Calculated properties

With DFT-HSE06, we obtain for wurtzite MgSe (P63mc) (remark: doubtful: it includes the strain energy of another functional's geometry) an enthalpy of formation of -1.42 eV atom⁻¹. Measurements on MgSe (rocksalt, Fm-3m) find a formation enthalpy of -272.3 kJ/mol, or -1.411 eV/atom (298 K).
With PET-OMAD-S (machine-learned potential), we obtain for Li<sub>3</sub>SbS<sub>4</sub> (#215) a lowest q = 0 optical phonon frequency ν<sub>opt</sub> (minus sign if imaginary) of 112.1 cm⁻¹.
With DFT-PBEsol, we obtain for Cu<sub>3</sub>Ir<sub>4</sub>Pb<sub>2</sub> (#164) a calculated energy gap of 0.00 eV.
With BEEF-vdW, we obtain for Zr<sub>2</sub>TaSe<sub>4</sub>Te<sub>2</sub> (#12) a DOS within ~0.4 eV of E<sub>F</sub> of 0.445 states/eV per atom.
With MACE-MPA-0 (machine-learned potential), we obtain for Pd<sub>2</sub>CuAgSn<sub>8</sub> (#139) a K<sub>0</sub> of 67 GPa.
Calculations on Ir<sub>3</sub>Ni (#187) with DFT-PBEsol yield an intrinsic resistivity at 300 K of 14.5 uOhm cm.
Calculations on Ga2In2BN5 (Imm2) with DFT-PBEsol yield a m<sub>h</sub>* (harmonic average over directions) of 0.259 m0.
Calculations on YZrAl (P4/nmm) with optB88-vdW yield a mean atomic volume of 24.6 Å³ per atom.
Calculations on CoNiCuSn<sub>2</sub> (#156) with HSE12s+SOC (remark: doubtful: the cell isn't fully relaxed) yield a DOS within ~0.2 eV of E<sub>F</sub> of 0.299 states/eV per atom.
With HSE03, we obtain for KCuO (#63) (remark: doubtful) a CBM effective mass of 1.16 m0.
With DFT-r2SCAN, we obtain for SnGe (#53) a first-shell Sn bond distance (max.) of 2.823 angstrom.
Calculations on chalcopyrite MgSiP<sub>2</sub> (#122) (+3% uniaxial strain along [100]) with WC yield a calculated minimum vertical band gap of 1.095 eV. Experimentally, unstrained MgSiP2 (chalcopyrite, I-42d) has a band gap of 2.34 eV (UV-vis-NIR transmittance).
With EAM (force field), we obtain for Pd<sub>3</sub>Au (#139) (-0.75% biaxial strain in the (100) plane) (remark: without LO-TO splitting) a top zone-centre optical mode of 193 cm⁻¹.
With DFT-HSE06, we obtain for In2Ga2Al2Sb5As (P1) an enthalpy of formation of -0.28 eV atom⁻¹.
Calculations on HgSn2Se2Te (P3m1) with rev-vdW-DF2 yield an enthalpy of formation of -0.31 eV atom⁻¹.
Calculations on Al<sub>2</sub>PAs (#166) (on the lattice of Ga2PAs) with DFT-HSE06 yield a calculated energy gap of 0.84 eV.
With DFT-PBEsol, we obtain for Sr2AgZn (Amm2) a K<sub>0</sub> of 29 GPa.
With rVV10, we obtain for ZrSe2Br2 (C2/m) (remark: without LO-TO splitting) a top zone-centre optical mode of 295 cm⁻¹.
Calculations on MgY<sub>3</sub>O (#221) with HISS yield a K<sub>0</sub> of 76 GPa.
With r2SCAN0, we obtain for wurtzite InP (-1.5% biaxial strain in the (10-10) plane) a calculated minimum vertical band gap of 2.421 eV. In the lab, InP (P63mc) shows a band gap of 1.42 eV (nanostructure, 300 K, photoluminescence).
With vdW-DF-cx, we obtain for ScPt<sub>2</sub>Cu (#139) an enthalpy of formation of -0.88 eV atom⁻¹.
Calculations on VRh (#123) with MS-B86bl yield a DOS within ~0.4 eV of E<sub>F</sub> of 1.058 states/eV per atom.
With DFT-HSE06, we obtain for Rb<sub>2</sub>KPdCl<sub>4</sub>F<sub>2</sub> (#12) an enthalpy of formation of -1.72 eV atom⁻¹.
With HSE12, we obtain for BaSrIn2Al2 (P4mm) a DOS within ~0.4 eV of E<sub>F</sub> of 0.200 states/eV per atom.